Experiment gives unstrained HfN (fcc, Fm-3m) a density of 13.84 g/cm³ (theoretical density). When HfN (P6_3/mmc, #194) ((0001)-plane biaxial strain: -0.5%) is calculated with PBEsol, the lattice constant a is 3.115 Å, the lattice constant c is 5.413 Å, the density is 14.05 g/cm³, the mean distance to the nearest neighbour is 2.251 Å, the shortest distance from Hf to its first shell of neighbours is 2.251 Å and the longest distance from Hf to its first shell of neighbours is 2.251 Å.
When TaNb4P5 (P-6m2, #187) is calculated with PBEsol, the lattice constant a is 3.288 Å, the lattice constant c is 16.62 Å, the density is 7.550 g/cm³, the mean distance to the nearest neighbour is 2.522 Å, the shortest distance from Nb to its first shell of neighbours is 2.520 Å and the longest distance from Nb to its first shell of neighbours is 2.523 Å.
Measurements on unstrained LaAlO3 (perovskite, R-3c) find a = 3.78 Å. Measurements on unstrained LaAlO3 (pseudocubic perovskite, R-3c) find a density of 6.51 g/cm³ (single crystal, 298 K). When rhombohedral perovskite LaAlO3 (uniaxial strain ∥ [1-100]: +2.4%) is calculated with LDA, the lattice constant a is 5.394 Å, the lattice constant c is 12.91 Å, the density is 6.658 g/cm³, the mean distance to the nearest neighbour is 2.008 Å, the shortest distance from La to its first shell of neighbours is 2.486 Å and the longest distance from La to its first shell of neighbours is 2.912 Å.
When BiVN2Br2 (Amm2, #38) is calculated with PBE+D3(BJ), the lattice constant a is 10.80 Å, the lattice constant b is 3.351 Å, the lattice constant c is 5.763 Å, the density is 7.130 g/cm³ and the mean distance to the nearest neighbour is 2.435 Å.
When NbWS2Se2 (P-6m2, #187) ((0001)-plane biaxial strain: +3%) is calculated with PBE+D3(BJ), the lattice constant a is 3.370 Å, the lattice constant c is 12.28 Å, the density is 6.859 g/cm³, the mean distance to the nearest neighbour is 2.521 Å, the shortest distance from W to its first shell of neighbours is 2.459 Å and the longest distance from W to its first shell of neighbours is 2.459 Å.
Measurements on LaCuS2 (P21/c) find a = 6.619, b = 7.31, c = 6.926 Å (diffraction, on the paper's own axes) and a density of 5.3 g/cm³ (monoclinic, single crystal, X-ray density). When LaCuS2 (P21/c) is calculated with PBEsol, the lattice constant a is 6.493 Å, the lattice constant b is 7.226 Å, the lattice constant c is 6.820 Å, the density is 5.587 g/cm³, the mean distance to the nearest neighbour is 2.442 Å and the β of the conventional cell is 97.89 °.
We ran PBE on L12 Ag3Au (Pm-3m, #221) and found that its lattice constant a is 4.144 Å, its density is 12.15 g/cm³ and its mean distance to the nearest neighbour is 2.930 Å.
We ran PBE on TiSiC2 (P3m1, #156) (at 12 GPa) and found that its lattice constant a is 3.136 Å, its lattice constant c is 10.46 Å, its density is 3.726 g/cm³, its mean distance to the nearest neighbour is 1.911 Å, its shortest distance from C to its first shell of neighbours is 1.863 Å and its longest distance from C to its first shell of neighbours is 2.048 Å.
In experiments on ThAl (Cmcm), a = 4.42 Å (on the paper's own axes) and the density is 8.111 g/cm³ (X-ray density). When ThAl (Cmcm, #63) is calculated with r²SCAN, the lattice constant a is 4.489 Å, the lattice constant b is 11.46 Å, the lattice constant c is 4.183 Å, the density is 7.999 g/cm³ and the mean distance to the nearest neighbour is 2.911 Å.
We ran PBEsol on Mn2Fe2PtNi3 (Amm2, #38) (uniaxial strain ∥ [100]: -0.5%) and found that its lattice constant a is 2.616 Å, its lattice constant b is 14.01 Å, its lattice constant c is 5.150 Å, its density is 10.43 g/cm³, its mean distance to the nearest neighbour is 2.495 Å and its shortest distance from Mn to its first shell of neighbours is 2.485 Å.
In experiments on CaNb2O6 (Pbcn), a = 14.926, b = 5.752, c = 5.204 Å (diffraction, on the paper's own axes) and the density is 4.78 g/cm³ (orthorhombic, single crystal, X-ray density, X-ray diffraction). We ran LDA on CaNb2O6 (Pbcn, #60) and found that its lattice constant a is 14.85 Å, its lattice constant b is 5.639 Å, its lattice constant c is 5.153 Å, its density is 4.955 g/cm³, its mean distance to the nearest neighbour is 1.905 Å and its shortest distance from O to its first shell of neighbours is 1.782 Å.
Experimentally, TiSi (Pnma) has a = 6.55, b = 3.64, c = 4.99 Å (published cell of synthetic TiSi, on the paper's own axes). Experimentally, unstrained TiSi (Pnma) has a density of 4.21 g/cm³ (X-ray). We ran r²SCAN on FeB-type TiSi (Pnma, #62) ((001)-plane biaxial strain: +2.25%) and found that its lattice constant a is 6.656 Å, its lattice constant b is 3.716 Å, its lattice constant c is 4.936 Å, its density is 4.132 g/cm³, its mean distance to the nearest neighbour is 2.491 Å and its shortest distance from Si to its first shell of neighbours is 2.419 Å.